First-principles data

| Compound | Symmetry | Functional | Remark | E_form [eV atom⁻¹] | experimental value |
|---|---|---|---|---|---|
| Ir₂AlSi₂ | P-3m1, No. 164 | TPSS | doubtful: it includes the strain energy of another functional's geometry | -0.58 | - |
| Sc2MnGeTe5 | P3m1 | r²SCAN | doubtful: it includes the strain energy of another functional's geometry | -0.88 | - |
| YAlN₂ | P4/mmm, No. 123 | r²SCAN | - | -1.19 | - |
| Ga₃PAs₂ | I-4m2, No. 119 | SevenNet-l3i5 (machine-learned potential) | - | -0.37 | - |
| YIn₂GaAs₄ | Pmm2, No. 25 | PBE | - | -0.31 | - |
| InVC₂ | R3m, No. 160 | r²SCAN | doubtful: it includes the strain energy of another functional's geometry | 0.48 | - |
| Pb3Si5C4Ge4 | Pm | PET-OMAD-S (machine-learned potential) | - | 0.45 | - |
| In₂GaAlO₆ | P-6m2, No. 187 | PBEsol+D3(BJ)-ATM | - | -2.11 | - |
| HfGeSi₂O₈ | I-4m2, No. 119 | PBE | doubtful: it includes the strain energy of another functional's geometry | -2.43 | - |
| SrGeTeS6 | P-31m | SCAN | doubtful: it includes the strain energy of another functional's geometry | -0.39 | - |
| Al₂NP | R3m, No. 160 | r2SCAN+rVV10 | - | -0.85 | - |
| CdAg | P-6m2, No. 187 | PET-OMat-S (machine-learned potential) | - | -0.06 | CdAg (Pm-3m): formation enthalpy = -18 kJ/mol |
| NbCu | R-3m, No. 166 | LDA | - | 0.28 | - |
| GaAl₃N₄ | Cc, No. 9 | PBEsol | - | -1.29 | - |
| Y2TiAlO6 | P4/mmm | MACE-MPA-0 (machine-learned potential) | - | -3.22 | - |
| GeSb₄S₄ | P-3m1, No. 164 | LDA | - | -0.23 | - |
| ReWMo2O12 | Imm2 | r²SCAN | doubtful: it includes the strain energy of another functional's geometry | -2.01 | - |
| InTaSe₄ | P-6m2, No. 187 | rev-vdW-DF2 | - | -0.41 | - |
| Pb2Ag2CTe | P-6m2 | PBEsol | - | 0.78 | - |
| TmNdMn₅Sn | Cmcm, No. 63 | PBE | - | 0.07 | - |
| PNbS₅ | Pm, No. 6 | PET-MAD-S 1.6 (machine-learned potential) | doubtful: it relaxed to a cell whose proportions differ from the given one's by over 8% | -0.50 | - |
| GaSc4Al2N7 | I4mm | PBE | - | -1.35 | - |
| BaCaNb₂O₆ | P4/mmm, No. 123 | MACE-MPA-0 (machine-learned potential) | - | -2.86 | - |
| CsCdI₂Br | C2, No. 5 | MACE-MPA-0 (machine-learned potential) | - | -1.16 | - |
| CaMnGeO4 | Pnma | PBE+U | - | -2.57 | - |
| Na₂Zn₂SiSe | P4mm, No. 99 | PBEsol | - | -0.33 | - |
| ZnPb₂HfO₅ | P3m1, No. 156 | rev-vdW-DF2 | - | -1.85 | - |
| rock-salt AgBr | Fm-3m, No. 225 | PBE+D3(BJ)+SOC | - | -0.44 | formation enthalpy = -100.4 kJ/mol (bromargyrite, 298 K) |
| B₃AlN₂Sb₂ | Pmm2, No. 25 | PBEsol | - | 0.21 | - |
| BeCd₃S₃Se | R3m, No. 160 | RPBE | - | -0.58 | - |
| SnGeSi₂O₈ | P2/m, No. 10 | PBE | - | -1.99 | - |
| ZnAl₂O₄ | I4/mmm, No. 139 | PBEsol | - | -1.50 | ZnAl2O4 (cubic, Fd-3m): formation enthalpy = -2067 kJ/mol |